{"formula": "K₃Pr₂AcO₆", "sg": "C2/m, monoclinic", "xc": "HSE", "remark": "4f levels left out", "calculated E_g (direct) [eV]": 5.04, "bandgap calculated with spin–orbit coupling (SOC) [eV]": 4.89, "calculated minimum vertical band gap in the presence of SOC [eV]": 4.89}
{"formula": "Ca2CmTaO6", "sg": "Pc", "xc": "r²SCAN", "calculated E_g (direct) [eV]": 4.32}
{"formula": "RbAuCl₄", "sg": "C2/c, monoclinic", "xc": "GW (G0W0 from r2SCAN)", "calculated E_g (direct) [eV]": 4.38, "QP renormalization factor Z_VBM": 0.75, "Z_CBM": 0.78, "bandgap calculated with spin–orbit coupling (SOC) [eV]": 4.24, "calculated minimum vertical band gap in the presence of SOC [eV]": 4.32, "expt.": "optical gap = 2.37 eV (layered ABX4 type, monoclinic, powder absorption spectroscopy)"}
{"formula": "GaAlAsP", "sg": "R3m, rhombohedral", "xc": "GW (G0W0 from r2SCAN)", "calculated E_g (direct) [eV]": 2.35, "QP renormalization factor Z_VBM": 0.78, "Z_CBM": 0.79, "bandgap calculated with spin–orbit coupling (SOC) [eV]": 2.28, "calculated minimum vertical band gap in the presence of SOC [eV]": 2.28}
{"formula": "berthierite (FeSb2S4)", "sg": "Pnma", "xc": "HSE", "calculated E_g (direct) [eV]": 1.82, "bandgap calculated with spin–orbit coupling (SOC) [eV]": 1.74}
{"formula": "Ag₂Co₂US₆", "sg": "C2/m, monoclinic", "xc": "HSE", "calculated E_g (direct) [eV]": 0.54}
{"formula": "AgPdPtO₄", "sg": "Imma, orthorhombic", "xc": "HSE", "calculated E_g (direct) [eV]": 1.86}
{"formula": "Sr2SnMoO6", "sg": "P21/c", "xc": "r²SCAN", "calculated E_g (direct) [eV]": 0.07, "bandgap calculated with spin–orbit coupling (SOC) [eV]": 0.08}
{"formula": "ussingite (Na₂AlSi₃O₈(OH))", "xc": "r²SCAN", "calculated E_g (direct) [eV]": 5.43}
{"formula": "C12H16F6N2O4V2", "sg": "P-1", "xc": "HSE", "calculated E_g (direct) [eV]": 2.96}
{"formula": "Tl₂HgI₂F₂", "sg": "C2/m, monoclinic", "xc": "HSE", "calculated E_g (direct) [eV]": 2.91, "bandgap calculated with spin–orbit coupling (SOC) [eV]": 2.27, "calculated minimum vertical band gap in the presence of SOC [eV]": 2.79}
{"formula": "CsPaV2O8", "sg": "P-3m1", "xc": "r²SCAN", "calculated E_g (direct) [eV]": 3.58, "bandgap calculated with spin–orbit coupling (SOC) [eV]": 3.43}
{"formula": "Rb₃MoN₃", "sg": "Cmcm, orthorhombic", "xc": "r²SCAN", "calculated E_g (direct) [eV]": 1.70}
{"formula": "Fr2PdH6", "sg": "Fm-3m", "xc": "HSE", "calculated E_g (direct) [eV]": 4.39, "bandgap calculated with spin–orbit coupling (SOC) [eV]": 4.28, "calculated minimum vertical band gap in the presence of SOC [eV]": 4.28}
{"formula": "LuHI₂", "sg": "P6₃/mmc, hexagonal", "xc": "HSE", "calculated E_g (direct) [eV]": 4.02, "bandgap calculated with spin–orbit coupling (SOC) [eV]": 3.49, "calculated minimum vertical band gap in the presence of SOC [eV]": 3.83}
{"formula": "KPtPS₄", "sg": "I4/mcm, tetragonal", "xc": "r2SCAN+rVV10", "calculated E_g (direct) [eV]": 2.02, "bandgap calculated with spin–orbit coupling (SOC) [eV]": 1.84}
{"formula": "ZnIn₂Cl₂F₂", "sg": "C2/m, monoclinic", "xc": "HSE", "calculated E_g (direct) [eV]": 2.18, "bandgap calculated with spin–orbit coupling (SOC) [eV]": 2.07}
{"formula": "Na₂Tl₂Se₃", "sg": "C2/m, monoclinic", "xc": "HSE", "calculated E_g (direct) [eV]": 0.97, "bandgap calculated with spin–orbit coupling (SOC) [eV]": 0.74, "calculated minimum vertical band gap in the presence of SOC [eV]": 0.95}
{"formula": "CsAuBr₂Cl", "sg": "I4/mmm, tetragonal", "xc": "HSE", "calculated E_g (direct) [eV]": 0.80, "bandgap calculated with spin–orbit coupling (SOC) [eV]": 0.73, "calculated minimum vertical band gap in the presence of SOC [eV]": 0.77}
{"formula": "TlBaAsS₄", "sg": "P2₁/m, monoclinic", "xc": "HSE", "calculated E_g (direct) [eV]": 2.57, "bandgap calculated with spin–orbit coupling (SOC) [eV]": 2.48, "calculated minimum vertical band gap in the presence of SOC [eV]": 2.53}
{"formula": "C₆H₈Cl₃NO", "sg": "P2₁/c, monoclinic", "xc": "HSE", "calculated E_g (direct) [eV]": 4.71, "bandgap calculated with spin–orbit coupling (SOC) [eV]": 4.62}
{"formula": "BaHg₂O₂Cl₂", "sg": "P4/mbm, tetragonal", "xc": "r²SCAN", "calculated E_g (direct) [eV]": 2.24, "bandgap calculated with spin–orbit coupling (SOC) [eV]": 2.09}
{"formula": "Ag₂Mo₃Te₃O₁₆", "sg": "C2, monoclinic", "xc": "HSE", "calculated E_g (direct) [eV]": 3.40, "bandgap calculated with spin–orbit coupling (SOC) [eV]": 3.24, "calculated minimum vertical band gap in the presence of SOC [eV]": 3.33, "expt.": "band gap = 2.85 eV, band gap = 2.85 eV"}
{"formula": "alpha-VTeO₄", "xc": "r2SCAN+U+rVV10", "calculated E_g (direct) [eV]": 2.07, "bandgap calculated with spin–orbit coupling (SOC) [eV]": 1.99}
{"formula": "CdBeTe₂", "sg": "Pna2₁, orthorhombic", "xc": "HSE", "calculated E_g (direct) [eV]": 2.73, "bandgap calculated with spin–orbit coupling (SOC) [eV]": 2.41, "calculated minimum vertical band gap in the presence of SOC [eV]": 2.41}
{"formula": "Na2CaCdSb2", "sg": "Pmc21", "xc": "r2SCAN+rVV10", "calculated E_g (direct) [eV]": 0.85, "bandgap calculated with spin–orbit coupling (SOC) [eV]": 0.66}
{"formula": "Cs₃Ce₂AgS₆", "sg": "C2/m, monoclinic", "xc": "HSE", "calculated E_g (direct) [eV]": 1.83, "bandgap calculated with spin–orbit coupling (SOC) [eV]": 1.73}
{"formula": "Ag₂InF₅", "sg": "Pnma, orthorhombic", "xc": "HSE", "calculated E_g (direct) [eV]": 2.80, "bandgap calculated with spin–orbit coupling (SOC) [eV]": 2.70, "calculated minimum vertical band gap in the presence of SOC [eV]": 2.70}
{"formula": "TlAg₅F₆", "sg": "C2/m, monoclinic", "xc": "HSE", "calculated E_g (direct) [eV]": 2.93, "bandgap calculated with spin–orbit coupling (SOC) [eV]": 2.46, "calculated minimum vertical band gap in the presence of SOC [eV]": 2.85}
{"formula": "Pu₇O₁₂", "sg": "R3̄, rhombohedral", "xc": "HSE", "calculated E_g (direct) [eV]": 0.52}
{"formula": "Ru₃Al₂Si₃", "sg": "P1̄, triclinic", "xc": "HSE", "calculated E_g (direct) [eV]": 0.60, "bandgap calculated with spin–orbit coupling (SOC) [eV]": 0.60, "calculated minimum vertical band gap in the presence of SOC [eV]": 0.60}
{"formula": "chalcopyrite BeSnAs₂", "sg": "I4̄2d, tetragonal", "xc": "GW (G0W0 from r2SCAN)", "calculated E_g (direct) [eV]": 1.74, "QP renormalization factor Z_VBM": 0.78, "Z_CBM": 0.79, "bandgap calculated with spin–orbit coupling (SOC) [eV]": 1.41, "calculated minimum vertical band gap in the presence of SOC [eV]": 1.63}